Simulation summary

## Ta2PdS6 [C2/m], +0.75% biaxial strain in the (001) plane
r²SCAN+D3(BJ) results
V/N: 19.6 Å3/atom
measured: unstrained Ta2PdS6 (C2/m): volume = 19.25 Å³/atom (diffraction)

## NaGaSb [C2/m]
DFT (PBEsol) results
V/N: 27.7 Å3/atom

## MAX-phase Ta$_2$GaC, -1% biaxial strain parallel to (0001)
PET-MAD-S 1.6 (machine-learned potential) results
V/N: 14.0 Å3/atom

## Ti$_7$Sn$_4$ [R$\bar{3}$m]
DFT (r2SCAN) results
V/N: 19.0 Å3/atom